Simulation summary

| Compound | Space group | System | Theory | Remark | Magnetic moment [μB per atom] | measured |
|---|---|---|---|---|---|---|
| Cr2Te3 | R-3 | +3.6% uniaxial strain along [0001] | DFT (LDA) | - | 0.0 | unstrained CrTe1.5 (alloy, P-31c): saturation moment per atom = 0.72 μB (5 K, magnetisation isotherm) |
| lead manganese arsenide PbMnAs₂ | R3m, no. 160 | at 4 GPa | DFT-PBE | - | 0.9 | - |
| lithium ruthenium iridium oxide Li₄RuIrO₆ | C2, no. 5 | - | DFT-PBE | - | 0.2 | - |
| niobium manganese germanide NbMnGe | P6̄2m, no. 189 | - | DFT-PBEsol | - | 0.2 | - |
| GdAu₃Al₇ intermetallic | R3̄c, no. 167 | - | DFT-PBE | - | 0.6 | - |
| MnPtAgPb intermetallic | F4̄3m, no. 216 | - | DFT-PBEsol | - | 1.1 | - |
| CuFeSe2 | P3m1 | -1.5% biaxial strain in the (0001) plane | DFT (LDA) | - | 0.9 | - |
| Mn2Fe3Ni5 | P2/m | -1.5% biaxial strain in the (001) plane | DFT-PBE | - | 1.8 | - |
| Fe₂IrNi₅ intermetallic | I4/mmm, no. 139 | at 8 GPa | DFT-PBE | - | 1.2 | - |
| lithium titanium chromium oxide Li₄Ti₃Cr₅O₁₆ | Cm, no. 8 | - | DFT-r2SCAN | - | 0.5 | - |
| vanadium tantalum carbide V₃Ta₃C₄ | P3̄m1, no. 164 | at 5 GPa | DFT-PBE | - | 0.2 | - |
| Fe₄CoNi intermetallic | Pm, no. 6 | - | DFT-PBE | - | 2.1 | - |
| chromium bromide CrBr₂ | P1̄, no. 2 | +1% biaxial strain in the (001) plane, other dimensions held | DFT (LDA) | - | 0.0 | - |
| lead iron tantalum oxide Pb₂FeTaO₆ | P4/mmm, no. 123 | +5.4% shear strain between [110] and [001] | DFT-HSE06 | not the ground state | 0.5 | - |
| titanium chloride TiCl₃ | - | 2D sheet | DFT (LDA) | - | 0.2 | - |
| MnCoPtNi intermetallic | Pmmm, no. 47 | +1.5% biaxial strain in the (001) plane | DFT-r2SCAN | - | 1.7 | - |
| zirconium palladium nickel silicide Zr₆Pd₆NiSi₁₆ | Fm3̄m, no. 225 | - | DFT-PBE | - | 0.0 | - |
| magnesium vanadium fluoride Mg₂VF₈ | I4̄2m, no. 121 | - | DFT-r2SCAN | - | 0.1 | - |
| rutile VO2 | P42/mnm | -1% uniaxial strain along [001] | DFT-PBEsol | - | 0.3 | - |
| CuMnO2 | C2/m | +1.8% shear strain between [001] and [010] | DFT-PBEsol | not the ground state | 1.0 | - |
| cesium manganese nickel fluoride Cs₃Mn₂NiF₉ | R3̄m, no. 166 | - | PBE+U | - | 0.1 | - |
| strontium manganese oxide SrMnO₃ | Pm3̄m, no. 221 | - | AM05 | not the ground state | 0.6 | - |
| CoCu intermetallic | P6₃/mmc, no. 194 | - | DFT-PBE | - | 0.8 | - |
| CoFe | R-3m | - | DFT-PBEsol | - | 2.0 | Fe0.5Co0.5 (Pm-3m): saturation moment per atom = 2.42 μB (magnetization) |
| hafnium chromium nitride Hf₄Cr₃N₇ | C2/m, no. 12 | - | AM05 | - | 0.5 | - |
| iron cobalt oxide FeCoO₂ | P3m1, no. 156 | +1.5% uniaxial strain along [0001] | optB86b-vdW | - | 1.7 | - |
| calcium cadmium manganese oxide Ca₂CdMn₂O₇ | Cmcm, no. 63 | - | DFT-r2SCAN | - | 0.5 | - |
| cobalt chloride CoCl₂ | - | 2D sheet | PW91 | - | 1.0 | - |
| vanadium niobium tantalum oxide VNb₂TaO₈ | Pm, no. 6 | +6.75% shear strain between [010] and [100] | WC | - | 0.2 | - |
| CoCuAl intermetallic | F4̄3m, no. 216 | +1% biaxial strain in the (111) plane | DFT-PBE | - | 0.2 | - |
| MnFeCoNi5 | Pmm2 | - | WC | - | 1.3 | - |
| SrFe₂P₄O₁₄ | P1̄, no. 2 | spins alternating (001) planes | HSEsol | - | 0.0 | - |